With GW (G0W0 from PBE), we obtain for BTO (space group Pm-3m, cubic) (on the lattice of SrTiO3) a theoretical band gap of 3.24 eV. When unstrained BaTiO3 (Pm-3m) is measured, the band gap is 3.41 eV (thermal gap from high-temperature equilibrium conductivity (above 600 C), conductivity minimum vs PO2).
With DFT (PBEsol), we obtain for C5Ta4Zr (space group C2/m, monoclinic) (+1.6% biaxial strain in the (001) plane) a theoretical band gap of 0.00 eV.
Calculations on CdO4SnZn (space group Imma, orthorhombic) (-3% uniaxial strain along [100]) with DFT-LDA yield a theoretical band gap of 0.44 eV.
Calculations on a 2D sheet of Ge4SeTe3 with DFT-LDA yield a theoretical band gap of 0.85 eV.
Calculations on Hf2MoRu3Si3 (space group Amm2) with DFT (PBE) yield a theoretical band gap of 0.00 eV.
Calculations on NaCl-type strontium telluride with DFT-LDA yield a theoretical band gap of 1.41 eV. In the lab, SrTe (Fm-3m) shows a smallest direct gap of 3.6 eV (optical spectroscopy).
With RPBE, we obtain for CdSeO4 (space group Cmcm) a theoretical band gap of 1.39 eV.
With mBJ, we obtain for Cd3CoS2Se2 (space group Amm2, orthorhombic) (no spin) a theoretical band gap of 0.00 eV.
With PBE0@PBE, we obtain for LiNaNbO6Ta (space group R3, rhombohedral) a theoretical band gap of 5.81 eV.
Calculations on NaYF4 (space group R-3m) with GW (G0W0 from PBE) yield a theoretical band gap of 10.57 eV.
Calculations on BiInN8Sc6 (space group C2/m, monoclinic) with WC yield a theoretical band gap of 0.00 eV.
Calculations on MoS2Se6W3 (space group Pm, monoclinic) (+1.5% uniaxial strain along [010]) with GLLB-SC yield a theoretical band gap of 1.27 eV.